ZrTiSnS₆ in #156 (+1% strain applied along the [112̄0] axis) was studied in rVV10 (remark: without LO-TO splitting), where its ω_max(Γ) equals 346 cm⁻¹.
AcSBr in #129 (uniaxial strain ∥ [001]: +2.4%, transverse dimensions constant) was studied in PBEsol (remark: without LO-TO splitting), where its ω_max(Γ) equals 248 cm⁻¹.
Within PBEsol, Li₂YO₆I in #148 (under 16 GPa) (remark: without LO-TO splitting) is found to have an ω_max(Γ) of 808 cm⁻¹.
In₂AlGaAs₂Sb₂ in #6 (-1.5% (001) biaxial strain) was studied in PET-OMAD-S (machine-learned potential) (remark: without LO-TO splitting), where its ω_max(Γ) equals 330 cm⁻¹.
hexagonal lithium peroxide in #194 (+1% (112̄0) biaxial strain) was studied in PBEsol (remark: without LO-TO splitting), where its ω_max(Γ) equals 820 cm⁻¹. As measured, unstrained LiO (P63/mmc) has a highest zone-centre phonon of 790 cm⁻¹ (powder, Raman).
Within GFN1-xTB (tight binding), AgCu₈ in #139 (remark: without LO-TO splitting) is found to have an ω_max(Γ) of 152 cm⁻¹.
Within BEEF-vdW, CaMgBi in #139 (remark: without LO-TO splitting) is found to have an ω_max(Γ) of 220 cm⁻¹.
AuSnSb2 in Cmmm was studied in LDA (remark: without LO-TO splitting), where its ω_max(Γ) equals 149 cm⁻¹.
Within PBEsol, LaNiPdAs₂ in #119 (+1.5% (110) biaxial strain) (remark: without LO-TO splitting) is found to have an ω_max(Γ) of 231 cm⁻¹.
Sc₂S₂Te in #71 (+1.5% (100) biaxial strain) was studied in r2SCAN (remark: without LO-TO splitting), where its ω_max(Γ) equals 306 cm⁻¹.
Within r2SCAN, Li2Pb2S3 in C2/m (remark: without LO-TO splitting) is found to have an ω_max(Γ) of 401 cm⁻¹.
nickel germanide (NiGe) in #129 (-3% (110) biaxial strain) was studied in rVV10 (remark: without LO-TO splitting), where its ω_max(Γ) equals 309 cm⁻¹.
MnHfN₂ in #156 was studied in HSE06 (remark: doubtful: a missing or small moment may come from starting with too little spin, or none; without LO-TO splitting), where its ω_max(Γ) equals 732 cm⁻¹.
Al₃AsSb₂ in #156 (-1.6% (0001) biaxial strain) was studied in r2SCAN (remark: without LO-TO splitting), where its ω_max(Γ) equals 366 cm⁻¹.
ordered Si₀.₅Ge₀.₅ in #69 (under 3 GPa) was studied in BEEF-vdW (remark: without LO-TO splitting), where its ω_max(Γ) equals 501 cm⁻¹. In experiments on Si0.5Ge0.5 (diamond-type random alloy, Fd-3m), the highest zone-centre phonon is 490 cm⁻¹ (film, 300 K, Raman scattering).
Zr3S3Se2Te in P3m1 (-1.6% biaxial strain in the (0001) plane) was studied in r2SCAN+D3(BJ) (remark: without LO-TO splitting), where its ω_max(Γ) equals 343 cm⁻¹.
Within SevenNet-0 (machine-learned potential), V₃Ta₂TiC₆ in #99 (remark: without LO-TO splitting) is found to have an ω_max(Γ) of 641 cm⁻¹.
HfZrSnSe6 in P312 (-1.5% biaxial strain in the (0001) plane) was studied in rVV10 (remark: without LO-TO splitting), where its ω_max(Γ) equals 224 cm⁻¹.
YMnIr₂Al in #119 was studied in PBEsol (remark: not the ground state; without LO-TO splitting), where its ω_max(Γ) equals 328 cm⁻¹.
NiSi2 in Fm-3m (+2.4% biaxial strain in the (111) plane) was studied in MACE-MPA-0 (machine-learned potential) (remark: without LO-TO splitting), where its ω_max(Γ) equals 280 cm⁻¹.
Be3Hg2ZnS6 in P3m1 (-1.2% biaxial strain in the (0001) plane) was studied in PBEsol (remark: without LO-TO splitting), where its ω_max(Γ) equals 640 cm⁻¹.
Within HSE06, FePd₅ in #189 (remark: without LO-TO splitting) is found to have an ω_max(Γ) of 220 cm⁻¹.
Within rev-vdW-DF2, HgSiSbH in #156 (remark: without LO-TO splitting) is found to have an ω_max(Γ) of 2066 cm⁻¹.
NaBVO₄ in #82 was studied in PBEsol (remark: without LO-TO splitting), where its ω_max(Γ) equals 946 cm⁻¹.
In₄P₂BiSb in #156 was studied in LDA (remark: without LO-TO splitting), where its ω_max(Γ) equals 314 cm⁻¹.
ordered PbSi₀.₂₅Ge₀.₇₅ in #156 (-2.25% equibiaxial strain in (101̄0), other strain components zero) was studied in SevenNet-0 (machine-learned potential) (remark: without LO-TO splitting), where its ω_max(Γ) equals 297 cm⁻¹.
ordered GdAs₀.₂Sb₀.₈ in #139 was studied in PBEsol (remark: without LO-TO splitting), where its ω_max(Γ) equals 175 cm⁻¹.
IrCu in R-3m was studied in BEEF-vdW (remark: without LO-TO splitting), where its ω_max(Γ) equals 243 cm⁻¹.
Within PET-OMAD-S (machine-learned potential), InAlPSb in #115 (remark: without LO-TO splitting) is found to have an ω_max(Γ) of 371 cm⁻¹.
ordered In₀.₆Al₀.₄As in #160 (under 3 GPa) was studied in PBEsol (remark: without LO-TO splitting), where its ω_max(Γ) equals 375 cm⁻¹.
Ca₅Sb₂OTe in #123 was studied in HSE06 (remark: without LO-TO splitting), where its ω_max(Γ) equals 355 cm⁻¹.
Within r2SCAN+D3(BJ), TiSe3 in Cmcm (remark: without LO-TO splitting) is found to have an ω_max(Γ) of 338 cm⁻¹.